Computed values

| Formula | Space group | System | experiment | Functional | Result |
|---|---|---|---|---|---|
| CuAlCr4S8 | F-43m | at p = 9 GPa | CuAlCr4S8 (F-43m) at ambient pressure: ordered moment = 2.2 μB (for Cr, 2 K, powder neutron diffraction) | GGA-PBEsol | maximum local spin moment 3.199 Bohr magnetons |
| Na2CrOF4 | Cmcm | - | - | r²SCAN | maximum local spin moment 2.270 Bohr magnetons |
| K2MnNiF8 | P2_1/c | - | - | r²SCAN | maximum local spin moment 2.960 Bohr magnetons |
| LiCr2InF8 | I422 | ferromagnetic order | - | PBE0 | maximum local spin moment 3.764 Bohr magnetons |
| NaMnO2 | P-1 | - | ordered moment = 2.92 μB (for Mn, neutron powder diffraction) | PBE+U | maximum local spin moment 3.802 Bohr magnetons |
| PbNi3Sn4O12 | Im-3 | - | - | PBE+U | maximum local spin moment 1.790 Bohr magnetons |
| CrSBr | - | sheet | - | WC | maximum local spin moment 3.246 Bohr magnetons |
| TiVO4 | P2_1/c | (001) biaxial strain, ε = +0.5% | - | DFT-LDA | maximum local spin moment 0.802 Bohr magnetons; strain energy per atom 0.489 meV/atom; average in-plane stress (tensile positive) 2.025 GPa |